{"formula": "Ti2Mo2C3P", "sg": "P63/mmc", "xc": "r²SCAN", "formation energy per atom [eV per atom]": -0.67}
{"formula": "Cs2SnS3", "sg": "No. 12", "xc": "the RPA on the volume (on PBEsol's orbitals)", "RPA equilibrium volume [Å³ per atom]": 35.85}
{"formula": "KNaCuAs", "sg": "No. 51", "xc": "HSE", "calculated energy gap [eV]": 1.20}
{"formula": "Co2FeInSe4", "sg": "No. 24", "xc": "r²SCAN", "average volume per atom [Å³ per atom]": 23.2}
{"formula": "MgPd", "sg": "No. 123", "xc": "r²SCAN", "density [g/cm³]": 6.93, "decomposition energy ΔE_d (compound minus competing phases) [meV atom⁻¹]": -79, "E_coh per atom [eV per atom]": 3.62, "electronic density of states at the Fermi level N(E_F) [per eV per atom]": 0.33}
{"formula": "Y2O2(CN2)", "sg": "P-3m1", "xc": "r2SCAN+rVV10", "formation energy per atom [eV per atom]": -2.44}
{"formula": "double perovskite Sr2FeSbO6", "sg": "No. 14", "xc": "r2SCAN+U", "calculated E_g^dir [eV]": 2.49}
{"formula": "CrB2", "sg": "No. 194", "xc": "r²SCAN", "site magnetic moment (max.) [μB]": 0.45, "spontaneous magnetization [T]": 0.00, "absolute spin polarisation at the Fermi level [%]": 0.0, "energy gain of the FM state over the most stable alternative spin configuration [meV per magnetic atom]": -2, "measured": "CrB2 (hexagonal C32 (AlB2-type), P6/mmm): ordered moment = 0.5 μB (single crystal, for Cr, neutron scattering)"}
{"formula": "Eu2Ir3PtSi4", "sg": "No. 115", "xc": "GGA-PBE", "total magnetic moment per atom [μ_B/atom]": 0.00}
{"formula": "Tl2AgCuF6", "sg": "No. 225", "xc": "HSE06+D3", "total magnetic moment per atom [μ_B/atom]": 0.00}
{"formula": "Eu2SeF2", "sg": "No. 139", "xc": "r²SCAN", "calculated energy gap [eV]": 0.53}
{"formula": "Mn3SeS2", "sg": "No. 71", "xc": "HSE", "site magnetic moment (max.) [μB]": 4.45, "spontaneous magnetization [T]": 0.00, "energy gain of the FM state over the most stable alternative spin configuration [meV per magnetic atom]": -69}
{"formula": "Rh2NbSb", "sg": "No. 139", "xc": "r²SCAN", "bulk modulus K [GPa]": 210}
{"formula": "Rb2PdF4", "sg": "No. 123", "xc": "r²SCAN", "F2 release energy [eV per molecule]": 5.16, "first-stage gravimetric F2 release capacity [%]": 10.8}
{"formula": "SmYSb", "sg": "I4/mmm", "xc": "r²SCAN", "formation energy per atom [eV per atom]": -0.97}
{"formula": "MgMo(OH)6", "sg": "P1", "xc": "r2SCAN+U+rVV10", "remark": "the magnetic order is undecided", "site magnetic moment (max.) [μB]": 1.16, "spontaneous magnetization [T]": 0.21, "energy gain of the FM state over the most stable alternative spin configuration [meV per magnetic atom]": 0.0}
{"formula": "Gd3Pd2P4", "sg": "R-3m", "xc": "r²SCAN", "ΔE for Gd(s) release [eV per atom]": 3.10}
{"formula": "MnScAlO4", "sg": "No. 160", "xc": "r2SCAN+U", "net magnetization μ₀M with unconstrained spin directions [T]": 0.00, "net magnetization per magnetic atom after relaxation of the spin directions [μB]": 0.00}
{"formula": "Ga2HfO4", "sg": "No. 10", "xc": "PBEsol, quasi-harmonic to first order", "direction-averaged linear CTE at 300 K from PBEsol [×10⁻⁶ K⁻¹]": 2.8, "average linear thermal expansion coefficient from 300 to 1000 K calculated with PBEsol [×10⁻⁶ K⁻¹]": 4.0, "Grüneisen γ (PBEsol, 300 K)": 0.41}
{"formula": "orthorhombic GdAlO3", "xc": "HSE", "calculated energy gap [eV]": 6.92, "measured": "optical gap = 7.08 eV (host exciton energy)"}
{"formula": "Pr2NiScO6", "sg": "No. 14", "xc": "r²SCAN", "density [g/cm³]": 6.50}
{"formula": "Ni7Rh8Al", "sg": "No. 111", "xc": "r²SCAN", "formation energy per atom [eV per atom]": -0.10}
{"formula": "GeSb3AsTe4", "sg": "Cm", "xc": "r2SCAN+D4", "calculated E_g^dir [eV]": 0.40}
{"formula": "ClO2", "sg": "No. 2", "xc": "HSE", "calculated E_g^dir [eV]": 1.22}